- orthorhombic Au2CoCuSn2 [Immm, orthorhombic]: DFT-PBEsol (remark: not the ground state) bulk modulus 119 GPa
- orthorhombic Au6Hg2Pt3Zn [Cmm2, orthorhombic], +2% biaxial strain in the (100) plane, other dimensions held: DFT-r2SCAN lowest optical phonon at the zone centre (negative if imaginary) 28.12 cm⁻¹
- trigonal AlGa2Pd2Y [P-3m1, trigonal], on the lattice of YPd2ZnGa2: DFT-r2SCAN resistivity at 300 K 31.5 μΩ cm
- tetragonal manganese nickel nitride (Mn3NiN) [P-4m2, tetragonal]: DFT-r2SCAN net moment 0.00 μB per atom
- orthorhombic Hf6InSc2 [Immm, orthorhombic]: DFT (LDA) (remark: doubtful: it includes the strain energy of another functional's geometry) energy of mixing from Sc8In and Hf8In in the I4/mmm structure 16.49 meV/atom
- cubic PtRhScZn [F-43m, cubic]: DFT-HSE06 energy of formation -1.08 eV per atom
- Pt2Ni2CuRu3 [Fmmm]: DFT-PBEsol density of states within about 0.4 eV of the Fermi level 1.416 states/eV per atom, shear modulus (Hill average) 120.4 GPa, Young's modulus (Hill average) 315.6 GPa, highest zone-centre vibration of the computed cell 268.7 cm⁻¹, energy of mixing from PtNiCu2 and PtNiRu2 in the P4/mmm structure 47.97 meV/atom, Poisson's ratio (Hill average) 0.310
- cubic NiPSi [F-43m, cubic]: DFT-HSE06 (remark: doubtful: it includes the strain energy of another functional's geometry) energy of formation -0.12 eV per atom
- 2H beta-gallium monoselenide, started as P63/mmc: rev-vdW-DF2 (remark: without LO-TO splitting) top optical phonon 298 cm⁻¹ [lab value: highest zone-centre phonon 306.4 cm⁻¹ (hexagonal layered (beta), single crystal, Raman scattering)]
- trigonal CdCl6CsTl [P312, trigonal], -0.75% biaxial strain in the (0001) plane: DFT-PBEsol energy relative to the unstrained cell 0.346 meV/atom, mean in-plane stress, positive in tension -0.220 GPa
- LaAlOTe2 [Pca21]: DFT-r2SCAN mean electron mass 0.68 electron masses
- orthorhombic BaCo2N2Pd2Sr3 [Fmmm, orthorhombic]: DFT-PBEsol lowest optical phonon at the zone centre (negative if imaginary) -34.14 cm⁻¹
- InSbSSe2 [P3m1]: HSE06+D3(BJ) volume 24.0 Å³ per atom
- Mg3ZnO4 [Imm2], at 8 GPa: PBEsol+D3(BJ) calculated smallest direct gap 2.886 eV
- rhombohedral ClSi2 [R-3m, rhombohedral]: r2SCAN+rVV10 lowest optical phonon at the zone centre (negative if imaginary) 72.41 cm⁻¹, mean lattice thermal conductivity at 300 K 11.40 W/(m K), lattice thermal conductivity across the c axis at 300 K 16.57 W/(m K), mean lattice thermal conductivity at 300 K with a single isotope of each element 11.79 W/(m K)
- YbLu3Co8 [P-4m2]: DFT-PBEsol (remark: doubtful) density 11.49 g/cm³, mean distance to the nearest neighbour 2.593 Å, mean distance from Yb to its 16 nearest neighbours 2.924 Å
- Sn3PtS4Se4 [P3m1]: HSE06+D3(BJ) energy of formation -0.53 eV per atom
- cubic Rh3V [Pm-3m, cubic]: PBEsol+DMFT largest lasting moment of a d shell in the paramagnet 0.134 μB, largest instantaneous moment of a d shell 1.857 μB, mass enhancement of the quasiparticles 1.202
- tetragonal Cu2MoPt3 [P4/mmm, tetragonal]: PET-MAD-S 1.6 (machine-learned potential) volume 14.1 Å³ per atom
- Ba2Ag2SnAs [P-6m2]: MACE-MPA-0 (machine-learned potential) energy of formation -0.62 eV per atom
- tetragonal CrCu2S4 [I-42m, tetragonal]: M11-L hole mass (harmonic mean over directions) 0.810 m_e
- triclinic Cu2GeS3SeSr [P1, triclinic]: PET-OMat-S+D3(BJ) (machine-learned potential) volume 20.8 Å³ per atom
- rhombohedral F6PdSr [R-3m, rhombohedral]: mBEEF volume 13.5 Å³ per atom
- orthorhombic ordered Cd0.5Zn0.5Te [Pmm2, orthorhombic]: DFT-r2SCAN lowest optical phonon at the zone centre (negative if imaginary) 28.10 cm⁻¹